When cubic Sr$_{2}$YFeO$_{6}$ in Fm$\bar{3}$m is calculated with vdW-DF2 (remark: not the ground state), the wavenumber of the lowest-lying optical phonon at the Brillouin zone centre (negative if imaginary) is -139.0 cm^-1.
We ran MACE-MPA-0 (machine-learned potential) on Ir7Rh2 in P-31m and found that its wavenumber of the lowest-lying optical phonon at the Brillouin zone centre (negative if imaginary) is 100.8 cm^-1.
We ran r2SCAN meta-GGA on tetragonal ZrPt$_{2}$Cu in I4/mmm (on the lattice of TiPt2Cu) and found that its wavenumber of the lowest-lying optical phonon at the Brillouin zone centre (negative if imaginary) is 143.9 cm^-1.
When tetragonal CaMgRh$_{2}$N$_{2}$ in P4/mmm is calculated with PET-OMAD-S (machine-learned potential), the wavenumber of the lowest-lying optical phonon at the Brillouin zone centre (negative if imaginary) is -35.85 cm^-1.
We ran r2SCAN meta-GGA on orthorhombic Ni$_{2}$AuGa in Cmmm and found that its wavenumber of the lowest-lying optical phonon at the Brillouin zone centre (negative if imaginary) is 37.82 cm^-1.
When cubic NiCo$_{3}$ in Pm$\bar{3}$m (on the lattice of MoCo3) is calculated with DFT (PBEsol), the wavenumber of the lowest-lying optical phonon at the Brillouin zone centre (negative if imaginary) is 149.0 cm^-1.
When delafossite PdCoO$_{2}$ (+1.5% uniaxial strain along [0001], other dimensions held) is calculated with r2SCAN meta-GGA, the wavenumber of the lowest-lying optical phonon at the Brillouin zone centre (negative if imaginary) is 159.2 cm^-1, the basal-plane resistivity due to electron-phonon scattering at 300 K is 3.496 micro-ohm cm, the phonon-induced electrical resistivity in the c direction at 300 K is 873.2 micro-ohm cm, the λ$_{ep}$ is 0.061 and the average distance an electron travels between collisions at 300 K is 45.63 nm. As measured, unstrained PdCoO2 (R-3m) has a resistivity of 1070 μΩ cm (single crystal, along c, 300 K). As measured, unstrained PdCoO2 (delafossite, R-3m) has a resistivity of 2.6 μΩ cm (in the basal plane, 300 K, transport).
We ran SevenNet-0 (machine-learned potential) on trigonal HfTa$_{3}$Ga$_{2}$N$_{2}$ in P3m1 (remark: doubtful: it relaxed to a cell whose proportions differ from the given one's by over 8%) and found that its wavenumber of the lowest-lying optical phonon at the Brillouin zone centre (negative if imaginary) is 40.58 cm^-1.
When tetragonal KMg$_{2}$GaO$_{4}$ in I$\bar{4}$2m is calculated with DFT (PBEsol), the wavenumber of the lowest-lying optical phonon at the Brillouin zone centre (negative if imaginary) is 169.1 cm^-1.
We ran DFT-LDA on tetragonal Mo$_{2}$Si in I4/mcm and found that its wavenumber of the lowest-lying optical phonon at the Brillouin zone centre (negative if imaginary) is 148.9 cm^-1.
We ran r2SCAN meta-GGA on orthorhombic Cd$_{3}$ZnSe$_{2}$Te$_{2}$ in Amm2 and found that its wavenumber of the lowest-lying optical phonon at the Brillouin zone centre (negative if imaginary) is 31.07 cm^-1.
When WAlO4 in C2/m (+4.5% shear strain between [100] and [010]) is calculated with HSE06 hybrid DFT, the wavenumber of the lowest-lying optical phonon at the Brillouin zone centre (negative if imaginary) is 159.4 cm^-1.
When tetragonal WRu$_{3}$Al$_{2}$ in P4/mmm (-1% biaxial strain in the (100) plane) is calculated with HSE06 hybrid DFT, the wavenumber of the lowest-lying optical phonon at the Brillouin zone centre (negative if imaginary) is 112.3 cm^-1.
We ran r2SCAN meta-GGA on monoclinic SrSnO$_{3}$ in C2/m and found that its wavenumber of the lowest-lying optical phonon at the Brillouin zone centre (negative if imaginary) is 95.29 cm^-1, its mean phonon thermal conductivity κ$_{ph}$ at a temperature of 300 K is 6.100 W/m·K and its lattice thermal conductivity (κ$_{xx}$ + κ$_{yy}$ + κ$_{zz}$)/3 at 300 K with one isotope per element is 6.122 W/m·K. When SrSnO3 (Pnma) is measured, the thermal conductivity is 4.5 W/(m K) (polycrystal, 295 K).
When tetragonal BaNiSn$_{3}$ in I4mm (+1% biaxial strain in the (001) plane) is calculated with HSE06 hybrid DFT, the wavenumber of the lowest-lying optical phonon at the Brillouin zone centre (negative if imaginary) is 74.93 cm^-1.
We ran DFT (PBEsol) on orthorhombic ScAgZrS$_{4}$ in Imma and found that its wavenumber of the lowest-lying optical phonon at the Brillouin zone centre (negative if imaginary) is 59.76 cm^-1, its mean phonon thermal conductivity κ$_{ph}$ at a temperature of 300 K is 2.465 W/m·K and its lattice thermal conductivity (κ$_{xx}$ + κ$_{yy}$ + κ$_{zz}$)/3 at 300 K with one isotope per element is 2.473 W/m·K.
When monoclinic Nb$_{6}$Pt$_{3}$CuNi$_{2}$ in C2/m (at 20 GPa) is calculated with DFT (PBEsol), the wavenumber of the lowest-lying optical phonon at the Brillouin zone centre (negative if imaginary) is 98.70 cm^-1.
We ran r2SCAN meta-GGA on FrRb2Ag3As2 in R-3m and found that its wavenumber of the lowest-lying optical phonon at the Brillouin zone centre (negative if imaginary) is 42.08 cm^-1.
When monoclinic KAlSe$_{2}$ in C2 is calculated with r2SCAN meta-GGA, the wavenumber of the lowest-lying optical phonon at the Brillouin zone centre (negative if imaginary) is 28.53 cm^-1, the mean electronic dielectric constant ε$_{∞}$ is 3.294 and the n$_{avg}$ (long-wavelength limit, mean over directions) is 1.815.
We ran r2SCAN meta-GGA on In2AlAs3 in P63mc and found that its wavenumber of the lowest-lying optical phonon at the Brillouin zone centre (negative if imaginary) is 31.04 cm^-1, its mean phonon thermal conductivity κ$_{ph}$ at a temperature of 300 K is 18.77 W/m·K, its κ$_{L}$ perpendicular to c at 300 K is 21.30 W/m·K, its lattice thermal conductivity parallel to c (300 K) is 13.70 W/m·K and its lattice thermal conductivity (κ$_{xx}$ + κ$_{yy}$ + κ$_{zz}$)/3 at 300 K with one isotope per element is 18.79 W/m·K.
When orthorhombic Sc$_{2}$InN$_{3}$ in Immm (+0.8% biaxial strain in the (010) plane) is calculated with DFT (PBEsol), the wavenumber of the lowest-lying optical phonon at the Brillouin zone centre (negative if imaginary) is 128.4 cm^-1, the mean phonon thermal conductivity κ$_{ph}$ at a temperature of 300 K is 12.54 W/m·K and the lattice thermal conductivity (κ$_{xx}$ + κ$_{yy}$ + κ$_{zz}$)/3 at 300 K with one isotope per element is 12.55 W/m·K.
When orthorhombic Nb$_{5}$Ag in Cmmm (on the lattice of Nb5Cu) is calculated with HSE06 hybrid DFT, the wavenumber of the lowest-lying optical phonon at the Brillouin zone centre (negative if imaginary) is 111.3 cm^-1.
We ran r2SCAN meta-GGA on tetragonal Ru$_{2}$NiAl$_{3}$ in P4/mmm and found that its wavenumber of the lowest-lying optical phonon at the Brillouin zone centre (negative if imaginary) is 127.2 cm^-1.
When monoclinic RhAlI$_{6}$ in C2 is calculated with r2SCAN+D3(BJ), the wavenumber of the lowest-lying optical phonon at the Brillouin zone centre (negative if imaginary) is 55.62 cm^-1.